compound	space group	case	theory	remark	result	lab value
monoclinic Ca2PtRhO6	C2/m, monoclinic	-	r2SCAN meta-GGA	may be too low, without LO-TO splitting	maximum phonon frequency 668 cm^-1	-
triclinic MoO2Te	P-1, triclinic	temperature: 600 K	r²SCAN+U	-	50% thermal conductivity accumulation frequency at 100 nm grain size 92 cm^-1; 90% thermal conductivity accumulation frequency at 100 nm grain size 237 cm^-1	-
orthorhombic SrYCuTe2Se	Cmcm, orthorhombic	p-type transport	HSE06 + SOC	-	Seebeck coefficient S at room temperature and doping concentration 1e+18 cm⁻³ 384 μV/K; Seebeck coefficient S at room temperature and doping concentration 1e+19 cm⁻³ 206 μV/K; Seebeck coefficient S at room temperature and doping concentration 1e+20 cm⁻³ 102 μV/K; Seebeck coefficient S at room temperature and doping concentration 1e+21 cm⁻³ 26 μV/K	-
tetragonal Cu2ZnTiS4	I-42m, tetragonal	-	r2SCAN meta-GGA	-	root-mean-square displacement of sulfur along the c axis at 298 K 0.101 Å; u_rms,⊥c(S, 298 K) 0.104 Å	-
triclinic Mg3Si4O10(OH)2	P-1, triclinic	-	r²SCAN and r²SCAN+rVV10	-	ωLO,max 3823 cm^-1	-
trigonal GeS (germanium monosulfide)	P3m1, trigonal	-	r²SCAN+rVV10	-	mean onsite force constant of the germanium atoms 118 N/m; mean onsite force constant of the sulfur atoms 126 N/m	-
SrGd2O4	Pnma	-	r2SCAN meta-GGA	-	vibrational free energy at 50 K 48 meV/atom; vibrational free energy at 100 K 46 meV/atom; vibrational free energy at 200 K 33 meV/atom; vibrational free energy at 298 K 11 meV/atom; vibrational free energy at 600 K -97 meV/atom; vibrational free energy at 1000 K -297 meV/atom	-
Ba2ScAsO6	Fm-3m	at 300 K	r2SCAN meta-GGA	-	heat-carrier mean free path (median) 72 nm; median vg of heat-carrying phonons 3.5 km/s; median heat-carrier lifetime 19 ps	-
orthorhombic In3AsSe3	Pmn2_1, orthorhombic	-	r²SCAN+rVV10 and r²SCAN	-	highest thickness-shear piezoelectric coupling K² 4.4 %; maximum e31,f 0.25 C/m2; energy harvesting figure of merit in the optimum orientation 0.66 GPa	-
tetragonal ZnRuTeO6	P4_2nm, tetragonal	temperature: 300 K	r2SCAN meta-GGA	-	phononic part of the thermal conductivity for heat flow along the crystallographic a axis 16 W/mK; κL,b 16 W/mK; c-axis lattice thermal conductivity 19 W/mK	-
monoclinic SrTa2V2O11	Cm, monoclinic	-	r2SCAN meta-GGA	-	average ion-clamped dielectric constant 4.18	-
La2SnS5	Pbam	-	HSE06 + SOC	-	intrinsic Seebeck coefficient along the c axis at room temperature -439 μV/K; intrinsic Seebeck coefficient along the c axis at 600 K -235 μV/K; intrinsic Seebeck coefficient along the c axis at 900 K -182 μV/K	-
orthorhombic BiTaO4 (bismuth tantalate)	Pnc2, orthorhombic	-	r2SCAN meta-GGA	-	Kurtz–Perry effective second-harmonic generation coefficient dKP 3.33 pm/V; d_max for E(2ω) ∥ E(ω) 5.44 pm/V; nonlinear optical Miller delta δM 0.037 pm/V	-
tetragonal BaO2	I4/mmm	-	r2SCAN meta-GGA	-	static εr 14.0	static permittivity 10.7 (C11, at 2 MHz)
marcasite-type cobalt ditelluride	-	-	r2SCAN meta-GGA	-	frequency-pressure slope of the highest phonon mode 5.2 cm-1/GPa; mode Grüneisen parameter γ(ω_max) 1.78; lowest mode gamma of vibrations at 50 cm-1 or higher 0.7; volumetric elastic modulus 74 GPa	-
tetragonal SrPd2As2	I4/mmm, tetragonal	-	r2SCAN meta-GGA	-	a-axis resistivity at room temperature 42 micro-ohm cm; electrical resistivity along the c axis at room temperature 19 micro-ohm cm	resistivity 20 μΩ cm (in the basal plane, 300 K, four-probe ac)
rhombohedral ordered Cd0.5Zn0.5Se	R3m, rhombohedral	p-type transport	r²SCAN + SOC	-	Seebeck coefficient S at T = 600 K and doping concentration 1e+18 cm⁻³ 582 μV/K; Seebeck coefficient S at T = 600 K and doping concentration 1e+19 cm⁻³ 387 μV/K; Seebeck coefficient S at T = 600 K and doping concentration 1e+20 cm⁻³ 215 μV/K; Seebeck coefficient S at T = 600 K and doping concentration 1e+21 cm⁻³ 88 μV/K	-
BaZr4(AsO4)6	R-3	-	r2SCAN meta-GGA	without LO-TO splitting	highest-frequency Γ mode without LO–TO splitting 999 cm^-1	-
monoclinic Hf2ZrSe6	C2/m, monoclinic	-	r²SCAN + SOC	The undoped crystal's own electrons and holes change the coefficient by 10 μV/K or more up to 10¹⁸ per cm³ at 600 K and up to 10¹⁹ at 900 K, and the second set's often at heavier doping and lower temperature too. Those values hang on the gap, and on giving electrons and holes the same relaxation time. r2SCAN usually makes a gap too narrow. HSE06 gives these bands a gap of 0.77 eV	undoped electrical conductivity over relaxation time at room temperature 0.00032 ×10¹⁸ per Ω m s; undoped electrical conductivity over relaxation time at 600 K 0.086 ×10¹⁸ per Ω m s; undoped electrical conductivity over relaxation time at 900 K 0.73 ×10¹⁸ per Ω m s	-
trigonal HgAs2O6	P-31m, trigonal	temperature: 600 K	r2SCAN meta-GGA	-	50% thermal conductivity accumulation frequency at 100 nm grain size 158 cm^-1; 90% thermal conductivity accumulation frequency at 100 nm grain size 494 cm^-1	-
Ca6HfO8	Fm-3m	holes	r²SCAN + SOC	-	largest ratio of power factor to scattering time at room temperature 17 ×10¹⁰ W/(m K² s); largest ratio of power factor to scattering time at 600 K 27 ×10¹⁰ W/(m K² s); largest ratio of power factor to scattering time at 900 K 32 ×10¹⁰ W/(m K² s)	-
EuPSe3	P21/c	-	r²SCAN+rVV10 and HSE06	-	ωLO,max 468 cm^-1	-
Mg2ScSbO6	R3	-	r2SCAN meta-GGA	-	static εr 12.2	-
monoclinic Sr2Bi2O5	P2_1/m, monoclinic	p-type transport	HSE06 + SOC	-	Seebeck coefficient S at T = 900 K and doping concentration 1e+18 cm⁻³ 751 μV/K; Seebeck coefficient S at T = 900 K and doping concentration 1e+19 cm⁻³ 552 μV/K; Seebeck coefficient S at T = 900 K and doping concentration 1e+20 cm⁻³ 355 μV/K; Seebeck coefficient S at T = 900 K and doping concentration 1e+21 cm⁻³ 166 μV/K	-